DFT results

potassium niobium sulfide KNbS3 (R3m), -1.5% uniaxial strain along [0001] by HSE06@PBE → computed minimum direct band gap 2.569 eV
intermetallic YNiPdAl3 (P6_3/mmc) by PET-OMat-S (machine-learned potential) → C44 70.02 GPa, VRH Poisson's ratio 0.260, polycrystalline longitudinal elastic wave velocity v_l 5.955 km/s, shear sound speed (polycrystalline) 3.390 km/s, θ_D from elastic constants 437.4 K
palladium telluride PdTe2 (P-3m1) by GGA-PBEsol → unit cell dimension a 4.039 angstrom, lattice parameter c 5.074 angstrom, density ρ 8.377 g cm⁻³, mean nearest-neighbour distance 2.697 angstrom, min. Pd–1NN distance 2.697 angstrom, d_max from Pd to its first coordination shell 2.697 angstrom; vs experiment: a = 4.03, c = 5.12 Å (CdI2 type (C6)), density = 8.29 g/cm³ (CdI2 type, polycrystal)
indium copper antimonide In3Cu3Sb2 (Pmm2) by LDA → E_form 0.12 eV per atom
TaAsI (P-6m2) by LDA → DOS within ~0.2 eV of E_F 0.557 states/eV per atom
ordered Sn0.75Si0.25O2 (P2/m) by HSE06@PBE → computed bandgap energy 2.85 eV
MnO2 (P42nm), -1% biaxial strain in the (001) plane by SevenNet-l3i5 (machine-learned potential) → cell volume per atom 9.6 Å³/atom; vs experiment: unstrained MnO2 (P42/mnm): volume = 9.25 Å³/atom (diffraction)
scandium niobium oxide ScNbO4 (P-4m2), at 6 GPa by GW (G₀W₀@PBE) (remark: doubtful: the step to a band edge, which was taken from another method's bands, may not hold here) → computed bandgap energy 2.99 eV; vs experiment: ScNbO4 (monoclinic wolframite-type, P2/c) at ambient pressure: band gap = 4.8 eV (powder, UV-vis diffuse reflectance)
intermetallic LiErTa (P6_3/mmc) by r²SCAN → total magnetic moment per atom 1.06 μB per atom
Ba3B2P4 (P2_12_12_1) by PBE0@PBE → computed minimum direct band gap 2.903 eV
InAlB2N4 (R3m) by GGA-PBEsol → bulk modulus B 217 GPa
β-H2CdO2, -0.8% biaxial strain in the (0001) plane by PBE+D3(BJ) (remark: without LO-TO splitting) → highest Γ-point phonon frequency 3685 cm^-1; vs experiment: unstrained H2CdO2 (P-3m1): highest zone-centre phonon = 3607 cm⁻¹ (powder, infrared absorption)
Zr6CoZn (Pm-3) by GGA-PBEsol → DOS within ~0.2 eV of E_F 1.401 states/eV per atom
lead tin titanium oxide PbSnTi2O6 (P4/mmm) by HSE06 → computed minimum direct band gap 2.075 eV
barium strontium titanium oxide Ba2SrTi3O9 (P4mm), -2.4% biaxial strain in the (001) plane, other dimensions held by rigid-ion Morse (force field) (remark: doubtful) → strain-induced change in total energy 18.02 meV/atom, average in-plane normal stress (+ tensile, − compressive) -10.22 GPa
AlBN2 (P3m1), -3.6% biaxial strain in the (0001) plane, other dimensions held by PW91 → computed bandgap energy 3.77 eV
ordered Sn0.625Ge0.375O (Cm), at 1 GPa by LDA → computed bandgap energy 1.26 eV
wurtzite GaN, at 10 GPa by Tersoff (force field) (remark: without LO-TO splitting) → highest Γ-point phonon frequency 839 cm^-1; vs experiment: GaN (P63mc) at ambient pressure: highest zone-centre phonon = 692 cm⁻¹ (300 K, inelastic x-ray scattering)
intermetallic AgCuAu2Sn2 (Immm), -1% biaxial strain in the (010) plane by vdW-DF-cx (remark: doubtful: it relaxed to a cell whose proportions differ from the given one's by over 8%) → cell volume per atom 19.0 Å³/atom
molybdenum gallium carbide Mo2GaC (P6_3/mmc), on the lattice of Nb2GaC by GGA-PBEsol → DOS within ~0.2 eV of E_F 0.637 states/eV per atom
lutetium tantalum oxide LuTaO4 (P-4m2), at 10 GPa by GGA-PBEsol → cell volume per atom 10.6 Å³/atom; vs experiment: LuTaO4 (P2/c) at ambient pressure: volume = 11.92 Å³/atom (diffraction)
titanium niobium chromium nitride TiNbCrN3 (P3m1) by GGA-PBEsol → total magnetic moment per atom 0.36 μB per atom
Sn2Ge2SSe3 (Pm), +3% biaxial strain in the (001) plane by HSE06@PBE → computed bandgap energy 1.45 eV
intermetallic WNiAl2 (Fm-3m), on the lattice of NbNiAl2 by GGA-PBE → total magnetic moment per atom 0.01 μB per atom
Nb2Si2CGe3 (Cmm2) by LDA → density ρ 6.083 g cm⁻³, mean nearest-neighbour distance 2.223 angstrom, unit cell dimension a 7.478 angstrom, unit-cell edge length b 14.67 angstrom, lattice parameter c 4.695 angstrom, d_avg (Nb site to first-shell neighbours) 2.348 angstrom
B7N6P (I-4m2), +2.25% biaxial strain in the (001) plane by GGA-PBEsol → strain-induced change in total energy 12.12 meV/atom, average in-plane normal stress (+ tensile, − compressive) 13.97 GPa
NbTiN2 (P4/mmm) by rev-vdW-DF2 → DOS within ~0.2 eV of E_F 0.473 states/eV per atom, mean carrier speed at the Fermi energy 7.720 10⁵ m/s, G_VRH 164.3 GPa, polycrystalline Young's modulus (Hill) 416.6 GPa, C11 501.0 GPa, C12 255.4 GPa
TiSiO4 (Cmmm), -1.5% biaxial strain in the (010) plane by PET-OMat-S (machine-learned potential) → cell volume per atom 9.1 Å³/atom
intermetallic Ru3Co5 (Pmm2) by MACE-MPA-0 (machine-learned potential) → E_form 0.16 eV per atom
Cd4Sn2SiGeO12 (R-3) by RPBE (remark: doubtful: it includes the strain energy of another functional's geometry) → E_form -1.30 eV per atom
paraelectric CsH2PO4, -1.5% uniaxial strain along [001] by PET-MAD-S 1.6 (machine-learned potential) → cell volume per atom 14.4 Å³/atom; vs experiment: unstrained CsH2PO4 (P21/m): volume = 14.67 Å³/atom (diffraction)
copper silver oxide CuAg7O4 (R-3m), -1% biaxial strain in the (10-10) plane by CHGNet 0.3.0 (machine-learned potential) → cell volume per atom 17.9 Å³/atom